Task: estimate the r2SCAN result for Al4SnSb2Se (I-42m).
Answer: shear modulus 30 GPa and Young's modulus 77 GPa

Q: What does r2SCAN with the coupling to phonons give for Y2NiBeSi2 (Pmm2) (spin-orbit: if heavy)?
A: The Sommerfeld coefficient γ in r2SCAN, with any correction for spin-orbit coupling is 9.06 mJ/(mol K²).

Q: What does r2SCAN+U give for 6H delafossite AgCoO2?
A: The volume is 10.9 Å³/atom.

Task: estimate the r2SCAN result for the (01-12) facet of CuMgS2 (R3m) (remark: perhaps lowered by a distortion).
Answer: surface energy 0.55 J/m2

Q: What does r2SCAN give for ordered Ta0.5Nb0.5N (P-6m2)?
A: The spin polarisation of the current, negative for the minority spin is 0.00 %, the lowest plasma frequency of any direction is 0.89 eV, the highest plasma frequency of any direction is 1.17 eV, the resistivity times mean free path is 171.0 10⁻¹⁶ Ω m², the resistivity times mean free path, along the best axis is 146.7 10⁻¹⁶ Ω m² and the resistivity times mean free path, along the worst axis is 256.1 10⁻¹⁶ Ω m².

Q: What does HSE06, on the structure from r2SCAN+rVV10, of the electrons alone, at long wavelengths give for BiNbO4 (C2/c)?
A: The birefringence in HSE06 is 0.181 and the refractive index in HSE06 is 2.404.

Q: What does r2SCAN give for Rb12BaSn5I12 (P3m1)?
A: The bulk modulus is 13 GPa.

Q: What does r2SCAN+rVV10 give for ordered CsRbTe1.5S1.5 (P1)?
A: The bulk modulus is 17 GPa.

Q: What does HSE06 give for KAl2GeAs (Pnma)?
A: The computed least direct gap is 0.41 eV.

Q: What does revTPSS give for LaIr3B2 (P6/mmm)?
A: The density is 14.94 g/cm³ and the states at Fermi level is 0.39 per eV per atom.

Task: estimate the r2SCAN result for AgBO2 (Cc).
Answer: volume 14.3 Å³/atom

Q: What does r2SCAN give for AlP (Ima2)?
A: The energy of formation is -0.62 eV/atom.
In experiments on AlP (F-43m), the formation enthalpy is -166.5 kJ/mol (single crystal, 298 K).

Task: estimate the r2SCAN result for PdSiSe (Pca2_1).
Answer: density 6.61 g/cm³, energy above competing phases 137 meV/atom and cohesive energy 4.23 eV/atom

Task: estimate the the Bethe-Salpeter equation for an X-ray absorption spectrum (on r2SCAN's bands) result for CaO2 (I4/mmm).
Answer: cross-section at the first peak of the O K edge by the Bethe-Salpeter equation 5.61 Mb

Q: What does strained cells' levels (r2SCAN, without spin-orbit coupling) give for Na2MgSi (P6_3/mmc) (temperature: 600, bands: hse06, carriers: holes, doping: 19)?
A: The holes' deformation potential is 2.0 eV.

Q: What does r2SCAN+U give for 9R-BaMnO3 (R-3m)?
A: The volume is 13.0 Å³/atom.
When it is measured, the volume is 12.93 Å³/atom (diffraction).

Task: estimate the G0W0 from r2SCAN, with spin-orbit coupling where it matters, averaged at 300 K, over all directions result for Na6LiSc14As7S14 (R-3) (start: r²SCAN, carriers: electrons).
Answer: mean electron mass by G0W0 0.51 mₑ

Q: What does HSE06 give for BiSbS3 (C2/m)?
A: The density-of-states mass of the electrons in HSE06 is 0.87 mₑ, the complexity factor of the electrons in HSE06 is 3.5, the electron mass in HSE06, in the lightest direction is 0.23 mₑ, the electron mass in HSE06, in the heaviest direction is 4.39 mₑ, the least vertical distance from the electrons' band to the next, near its edge, in HSE06 is 0.61 eV and the assured complexity factor of the electrons in HSE06 is 3.5.

Task: estimate the r2SCAN+rVV10 result for PbCdSiSe4 (Fdd2).
Answer: shear modulus 16 GPa and Young's modulus 42 GPa

Task: estimate the r2SCAN0 result for LaSiAs2P (P2_1).
Answer: energy of formation -0.94 eV/atom

Task: estimate the HSE06, with r2SCAN's spin-orbit correction result for BaZn2Se3 (Pmn21) (wavelength: 355, thickness: 2000, diameter: 80, bias: 5, gap: HSE06, bands: semilocal).
Answer: computed band gap in the photodiode 2.36 eV

Q: What does r2SCAN, for the best-conducting or the mean polarisation give for ordered CuSe0.5S0.5 (P4/nmm)?
A: The energy of the lowest plasmon for the best-conducting or the mean polarisation is 2.06 eV.

Task: estimate the r2SCAN result for Li3BO (R-3m).
Answer: net moment 0.00 μB/atom

Q: What does G0W0 from r2SCAN give for BeB2S4 (I-4)?
A: The complexity factor of the holes by G0W0 is 2.4, the hole mass by G0W0, in the lightest direction is 0.79 mₑ, the hole mass by G0W0, in the heaviest direction is 0.80 mₑ, the assured complexity factor of the holes by G0W0 is 2.4 and the assured density-of-states mass of the holes by G0W0 is 1.41 mₑ.

Task: estimate the rev-vdW-DF2 result for Ba8Bi3C6H6Te3I4F15 (P3).
Answer: density 5.28 g/cm³ and energy above competing phases 30 meV/atom

Task: estimate the r2SCAN result for CsKAs (P6_3/mmc).
Answer: electronic permittivity by r2SCAN 6.46

Task: estimate the HSE06+D3 result for K2ZrO3 (Pnma).
Answer: computed band gap 5.51 eV

Q: What does r2SCAN+rVV10 give for the (001) surface of BaScSi (P4/nmm)?
A: The work function is 2.58 eV.

Task: estimate the r2SCAN+rVV10 result for CuGaGe2P4 (Pmm2).
Answer: volume 19.3 Å³/atom

Task: estimate the r2SCAN result for beta-Si3N4 (temperature: 300, grain: 20).
Answer: lattice thermal conductivity in its best direction at 300 K by the Boltzmann equation in r2SCAN 318.11 W/(m K), mean lattice thermal conductivity with one isotope of each element at 300 K by the Boltzmann equation in r2SCAN 204.54 W/(m K), share of the heat-carrying phonons' scattering that is by four-phonon collisions at 300 K by the Boltzmann equation in r2SCAN 1.8 %, free path beyond which half of the heat is carried at 300 K by the Boltzmann equation in r2SCAN 235.7 nm, lattice thermal conductivity along a at 300 K by the Boltzmann equation in r2SCAN 132.45 W/(m K) and lattice thermal conductivity along b at 300 K by the Boltzmann equation in r2SCAN 132.45 W/(m K)
Experiment gives it a thermal conductivity of 69 W/(m K) (in the basal plane, 300 K).

Q: What does r2SCAN+U give for AlVO4 (Cmm2)?
A: The bulk modulus is 208 GPa.

Task: estimate the r2SCAN result for the (001) surface of TlTaO3 (C2/m) (remark: may be polar).
Answer: surface energy 0.76 J/m2